First-principles data

C2KLaO6 (space group Pmn21); GGA-PBE; computed minimum direct energy gap: 3.954 eV
GaIn3N4 (space group Cm), (010) face, 7.0 Å slab; r²SCAN; computed minimum direct energy gap: 0.949 eV
rutile O2Sn (space group P42/mnm), (001) face, 6.5 Å slab; HSEsol; computed minimum direct energy gap: 2.225 eV; vs observed: bulk O2Sn (P42/mnm): band gap 3.6 eV (300 K, optical)
HgSe2Zn (space group P3m1), (11-20) face, 8.3 Å slab; GGA-PBE; computed minimum direct energy gap: 1.532 eV
Al2AsGaP2 (space group Imm2); PBEsol+D3(BJ); computed minimum direct energy gap: 1.454 eV
BiSbSeTe2 (space group Cm), (010) face, 8.5 Å slab; WC; computed minimum direct energy gap: 1.066 eV
Al5P2As3 (space group Cm), (010) surface, 4.0 Å film; GGA-PBEsol; computed minimum direct energy gap: 2.153 eV
alpha-F2Pb, (010) face, 3.9 Å slab; PBE0@PBE; computed minimum direct energy gap: 6.652 eV; vs observed: bulk F2Pb (CaF2 type, Fm-3m): band gap 5.0 eV (approximate)
Hf3ZrS5Se3 (space group Pm); HSE06@PBE; computed minimum direct energy gap: 1.709 eV
HfPbS3 (space group Pnma), (010) face, 5.7 Å slab; HSE06@PBE; computed minimum direct energy gap: 2.784 eV
CaO6SrTi2, (100) film, thickness ≈ 8 Å; PBE0+D3(BJ); computed minimum direct energy gap: 4.685 eV
w-BN (space group P63mc), (11-20) face, 12.7 Å slab; r²SCAN; computed minimum direct energy gap: 4.899 eV; vs observed: BN (hexagonal (layered), P63/mmc): smallest direct gap 6.42 eV (film, 300 K, photocurrent excitation spectroscopy)
InGaAlN3 (space group Cm), (010) surface, 14.7 Å film; r2SCAN+rVV10; computed minimum direct energy gap: 1.597 eV
Al2GaLi3O6 (space group C2/m), (010) face, 12.8 Å slab; GGA-PBE; computed minimum direct energy gap: 3.522 eV
orthorhombic tridymite (O2Si) (space group C2221), (110) face, 4.4 Å slab; HSE06@PBE; computed minimum direct energy gap: 7.277 eV; vs observed: bulk O2Si (P42/mnm): optical gap 8.75 eV (single crystal, 290 K, optical absorption threshold)
Mo4Se7S (space group R3m), sheet, 2 layers; r2SCAN+D3(BJ); computed minimum direct energy gap: 1.503 eV
CdP2S6Sn (space group R-3), sheet, 1-layer; PBE+D2; computed minimum direct energy gap: 2.125 eV
SSeZr (space group C2/m); HSE06@PBE; computed minimum direct energy gap: 1.571 eV
HfPtS4 (space group P2/m), sheet, 2L; HSE06@PBE (remark: doubtful: the cells may differ in a second way, such as a distortion that only some of them made, so their differences needn't come from the stated change); computed minimum direct energy gap: 2.008 eV
zinc blende CSi, (110) face, slab thickness 4.7 Å, H-passivated; HSE06@PBE; computed minimum direct energy gap: 3.861 eV; vs observed: bulk CSi (3C, F-43m): smallest direct gap 6.0 eV (298 K)
15R-SZn, (11-20) face, 5.7 Å slab; PBE+D3; computed minimum direct energy gap: 2.795 eV; vs observed: SZn (sphalerite, F-43m): band gap 3.8 eV (p-type)
antifluorite Li2O, (111) face, 21.4 Å slab; GGA-PBEsol; computed minimum direct energy gap: 2.996 eV
Sn (space group P63/mmc), (0001) face, slab thickness 3.8 Å, H-passivated; PBE+D3(BJ); computed minimum direct energy gap: 0.521 eV; vs observed: bulk Sn (α (gray tin), Fd-3m): band gap 0.0 eV (zero-gap)
PtPdSe4 (space group P21/c); GGA-PBE; computed minimum direct energy gap: 0.414 eV
HfO4Ti (space group P-421m); HSEsol; computed minimum direct energy gap: 4.067 eV
GaAl3PAs3 (space group R3m); HSE; computed minimum direct energy gap: 1.999 eV
rutile O2Ti, (100) face, 11.5 Å slab; r2SCAN+rVV10; computed minimum direct energy gap: 2.457 eV; vs observed: bulk O2Ti (rutile, P42/mnm): smallest direct gap 3.2 eV
anatase HfO2 (space group I41/amd), (001) face, 7.9 Å slab; HSE; computed minimum direct energy gap: 5.352 eV; vs observed: bulk HfO2 (phase not stated): smallest direct gap 5.9 eV
LaYO2I2 (space group Imma), sheet, 1 layer; HSE06@PBE; computed minimum direct energy gap: 4.982 eV
Ca2F6Sr (space group Immm); HSE06@PBE; computed minimum direct energy gap: 9.150 eV
O5Ta2 (space group Pmmn); GGA-PBE; computed minimum direct energy gap: 2.861 eV; vs observed: O5Ta2 (Amm2): band gap 4.0 eV (powder, diffuse reflectance)
BiSbSe2Te (space group R3m), sheet, 2L; revPBE+D3(BJ); computed minimum direct energy gap: 0.611 eV; vs observed: bulk BiSbSe2Te (alloy, R-3m): band gap 0.16 eV (300 K, onset of infrared transmittance)